crystal & symmetry & case & observed & functional & result \\
\hline
CdS3TeZn3 & P3m1 & pressurized to 2 GPa & - & r²SCAN & lowest zone-center optical phonon frequency (negative if imaginary) 37.81 cm⁻¹ \\
HgSr & Pm-3m & - & volume = 30.16 Å³/atom (diffraction) & DFT-LDA & cell volume per atom 28.8 Å^3/atom \\